Calculated properties

Compound  Space group  System  measured  Functional  Result
Zr7As3  P63mc  no spin  -  GGA-PBE  mean atomic volume 20.6 Å³/atom
perovskite CeSrO3  -  -  -  GGA-PBE  mean atomic volume 16.2 Å³/atom
Ir3YB2  No. 191  -  Ir3YB2 (C2/m): volume = 13.18 Å³/atom (diffraction)  GGA-PBE  mean atomic volume 13.6 Å³/atom
ordered CaTe0.5Se0.5  No. 194  -  -  r²SCAN  ΔE_f -2.09 eV/atom
NbNCl  P21/m  -  -  r²SCAN+rVV10  D_calc 4.53 g/cm3; cohesive energy 5.71 eV/atom; total density of states (TDOS) at E_F 0.16 per eV per atom
BiPbMg3  No. 156  -  -  r²SCAN  ΔE_f -0.14 eV/atom
MoSi2-type PdZr2  -  -  volume = 19.87 Å³/atom (diffraction)  r²SCAN  mean atomic volume 20.0 Å³/atom
α-NaFeO2-type HfSrN2  -  compare: structure  -  LDA  LDA-calculated energy gap 0.08 eV
double perovskite Cs2AgInBr6  Fm-3m  -  -  r²SCAN+rVV10  D_calc 4.88 g/cm3; energy relative to competing phases -3 meV per atom; cohesive energy 3.00 eV/atom
GeSi2O6  No. 145  -  -  r²SCAN  ΔE_f -2.58 eV/atom
Cu2Ca3O4I2  No. 139  -  -  r²SCAN+rVV10  D_calc 4.88 g/cm3; energy relative to competing phases -10 meV per atom; cohesive energy 4.67 eV/atom
SnTlI3  No. 74  -  -  HSE  calculated minimum direct band gap 1.20 eV